First-principles data

- NaNi$_2$Si$_2$ (sodium nickel silicide) (space group I4/mmm): r²SCAN volume 14.5 Å³/atom
- Li$_4$Sr$_3$CaGa$_2$Al$_2$N$_8$ (space group P$\bar{1}$): r²SCAN volume 12.6 Å³/atom
- YbCu$_7$Mn$_4$AlGe$_3$Se$_{16}$ (space group P1): HSE06 volume 23.6 Å³/atom
- Ga$_{26}$BiAs$_{27}$ (gallium bismuth arsenide) (space group F$\bar{4}$3m): r²SCANh volume 23.1 Å³/atom
- Ni(NO3)2 (space group P21/c): r²SCAN+U+rVV10 volume 10.2 Å³/atom [measured: Ni(NO3)2 (Pa-3): volume = 10.85 Å³/atom (diffraction)]
- Pt$_2$NiAl intermetallic (space group P4/mmm): r²SCAN volume 13.5 Å³/atom
- RuPt intermetallic (space group P4/nmm): r²SCAN volume 14.4 Å³/atom
- LaCu$_{16}$Be$_7$AlGe$_7$Se$_{32}$ (space group P$\bar{4}$2m): HSE06 volume 21.1 Å³/atom
- La$_9$Ni$_5$O$_{19}$ (lanthanum nickel oxide) (space group Fmm2): HSE06 volume 14.2 Å³/atom
- Mg$_3$Be$_{12}$Sc$_2$N$_{12}$ (magnesium beryllium scandium nitride) (space group P$\bar{3}$1m): r²SCAN volume 7.9 Å³/atom
- LiScCuAl intermetallic (space group F$\bar{4}$3m): r²SCAN volume 15.0 Å³/atom
- CaSb2O6 (space group P63/mcm): r²SCAN volume 13.6 Å³/atom [measured: CaSb2O6 (P-31m): volume = 13.27 Å³/atom (294 K, diffraction)]
- Bi$_2$OSe$_2$ (space group P4/nmm): r²SCAN+D4 volume 24.0 Å³/atom
- La25Ti (space group P63/m): r²SCAN volume 37.0 Å³/atom
- HfOS (hafnium oxysulfide) (space group P2$_1$3): r²SCAN+rVV10 volume 15.1 Å³/atom
- CaPd$_2$O$_5$ (calcium palladium oxide) (space group Pbam): r²SCAN volume 11.4 Å³/atom